Computed values

r2SCAN shifted to the HSE06 gap predicts that ScIn2AlO6 (space group R3) has a n_o(589 nm) of 2.02 and a n_c(589 nm) of 1.96.

DFT-r2SCAN gives Sc2NS (space group P63/mmc, #194) a maximum ρλ over the transport axes of 84.0 ×10⁻¹⁶ Ω m².

r2SCAN+U+rVV10 predicts that MnTlNa2I6 (space group R3, #146) has a saturation magnetization of 0.13 T and a P(E_F) of -13 %.

DFT-r2SCAN predicts that Ag4Mg6Y (space group P-6m2, #187) has a Mg–Ag nearest-neighbor distance of 2.72 angstrom and an Y–Mg nearest-neighbor distance of 3.45 angstrom.

r2SCAN+U predicts that ZnCrAsO6 (space group P42nm) has a Bader volume averaged over Zn sites of 8.0 Å³, a Bader volume averaged over Cr sites of 6.5 Å³, a Bader volume averaged over As sites of 5.9 Å³ and a Bader volume averaged over O sites of 11.0 Å³.

DFT-HSE06 predicts that famatinite-type Cu3SbSe4 has a calculated electronic band gap E_g with SOC included of 0.00 eV. In experiments on it, the band gap is 0.31 eV.

DFT-r2SCAN predicts that Ga3PtLa3 (space group Imm2, #44) has a Pt–Ga nearest-neighbor distance of 2.52 angstrom, a minimum Ga–Ga interatomic distance of 2.62 angstrom, a La–Pt nearest-neighbor distance of 3.05 angstrom and a La–Ga nearest-neighbor distance of 3.20 angstrom.

DFT-r2SCAN gives Ni14CrSi (space group P4/mmm, #123) a Fermi-level DOS projected onto Cr 3d orbitals (per eV per Cr atom) of 0.96, a Fermi-level DOS projected onto Ni 3d orbitals (per eV per Ni atom) of 1.09 and a Fermi-level DOS projected onto Si 3p orbitals (per eV per Si atom) of 0.30.

DFT-r2SCAN predicts that SnIrCoMn (space group F-43m, #216) has a mean atomic volume of 14.6 Å^3/atom.

DFT-r2SCAN predicts that BiCa2SbO6 (space group P21/m, #11) has a mean Bader effective charge Q_B of Ca of 1.61 e, a mean Bader effective charge Q_B of Bi of 1.95 e, a mean Bader effective charge Q_B of Sb of 2.96 e and a mean Bader effective charge Q_B of O of -1.35 e.

DFT-r2SCAN predicts that HfNa6O5 (space group I4mm, #107) has a splitting of the top two valence bands of 0.38 eV.

r2SCAN+U gives NaCo(HCO2)3 (space group C2, #5) a calculated smallest valence-to-conduction band separation at the same k-point of 3.69 eV.